Simulation summary

## Ba3Au2Zn2As4 in P-3m1, +3% uniaxial strain along [1-100]
r2SCAN meta-GGA results
remark: without LO-TO splitting
top zone-centre optical mode: 204 cm⁻¹

## MoW2N6 in C222, at 1 GPa
r2SCAN meta-GGA results
remark: without LO-TO splitting
top zone-centre optical mode: 1200 cm⁻¹

## Ba2CoAgC in P4/mmm, at 1.5 GPa
r2SCAN meta-GGA results
remark: without LO-TO splitting
top zone-centre optical mode: 682 cm⁻¹

## SrPbZnO2ICl in Cm
DFT (PBEsol) results
remark: without LO-TO splitting
top zone-centre optical mode: 634 cm⁻¹

## LaPdZnGe2 in I-4m2, +1% biaxial strain in the (110) plane
r2SCAN meta-GGA results
remark: without LO-TO splitting
top zone-centre optical mode: 221 cm⁻¹

## NbPt2 in Immm, +1.5% shear strain between [100] and [001]
r2SCAN meta-GGA results
remark: without LO-TO splitting
top zone-centre optical mode: 194 cm⁻¹

## Ag10PtAu in Fmmm, +3% biaxial strain in the (100) plane
EAM (force field) results
remark: without LO-TO splitting
top zone-centre optical mode: 185 cm⁻¹

## Ga2S2Se in Cc, -2% biaxial strain in the (001) plane
DFT (PBEsol) results
remark: without LO-TO splitting
top zone-centre optical mode: 390 cm⁻¹

## delta-Al3Ni2 in P-3m1, +0.75% shear strain between [0001] and [11-20]
DFT (PBEsol) results
remark: without LO-TO splitting
top zone-centre optical mode: 385 cm⁻¹

## Mg3Cu2In in P4/mmm
DFT (PBEsol) results
remark: doubtful: the k-mesh, or the interpolation on it, may be too coarse; without LO-TO splitting
top zone-centre optical mode: 262 cm⁻¹

## SrMg2CuGa in I4mm
PET-OMAD-S (machine-learned potential) results
remark: without LO-TO splitting
top zone-centre optical mode: 243 cm⁻¹

## Sc2TaNbGe2 in P-4m2
PET-MAD-S 1.6 (machine-learned potential) results
remark: without LO-TO splitting
top zone-centre optical mode: 229 cm⁻¹

## CuPbAsO4 in P-1, -1.5% biaxial strain in the (001) plane
DFT (PBEsol) results
remark: without LO-TO splitting
top zone-centre optical mode: 800 cm⁻¹

## Ag2In2SeS3 in C2, +1.5% biaxial strain in the (001) plane
DFT (PBEsol) results
remark: without LO-TO splitting
top zone-centre optical mode: 301 cm⁻¹

## Ba2LaBiO6 in R-3
MACE-MPA-0 (machine-learned potential) results
remark: without LO-TO splitting
top zone-centre optical mode: 629 cm⁻¹

## BaCaOS in P63mc
LC-ωPBE results
remark: without LO-TO splitting
top zone-centre optical mode: 561 cm⁻¹

## Al4Se3S3 in Cm, +1% uniaxial strain along [001], other dimensions held
rVV10 results
remark: without LO-TO splitting
top zone-centre optical mode: 479 cm⁻¹

## zinc selenide in R3m, +2% biaxial strain in the (0001) plane, other dimensions held
HSE06 hybrid DFT results
remark: without LO-TO splitting
top zone-centre optical mode: 227 cm⁻¹
experiment: unstrained ZnSe (zincblende, F-43m): highest zone-centre phonon = 207 cm⁻¹ (Raman scattering)

## Rb2PdF5 in P4/mmm
HSE12s results
remark: without LO-TO splitting
top zone-centre optical mode: 558 cm⁻¹

## CuAu-ordered copper indium sulfide in P-4m2
r2SCAN meta-GGA results
remark: without LO-TO splitting
top zone-centre optical mode: 306 cm⁻¹
experiment: CuInS2 (I-42d): highest zone-centre phonon = 328 cm⁻¹ (infrared spectroscopy)

## rock salt cadmium sulfide, +4.5% uniaxial strain along [001], other dimensions held
vdW-DF-C09 results
remark: without LO-TO splitting
top zone-centre optical mode: 162 cm⁻¹
experiment: CdS (F-43m): highest zone-centre phonon = 246 cm⁻¹ (film, 4.1 nm, 100 K, in situ resonant Raman)

## ScAgSe2 in P3m1
DFT (PBEsol) results
remark: without LO-TO splitting
top zone-centre optical mode: 259 cm⁻¹

## RbAgC2 in P4/mmm
DFT (PBEsol) results
remark: without LO-TO splitting
top zone-centre optical mode: 1976 cm⁻¹
experiment: highest zone-centre phonon = 1961 cm⁻¹ (powder, Raman)

## InCl2Br in C2/m, +1.5% shear strain between [010] and [001]
HSE06+D3 results
remark: without LO-TO splitting
top zone-centre optical mode: 280 cm⁻¹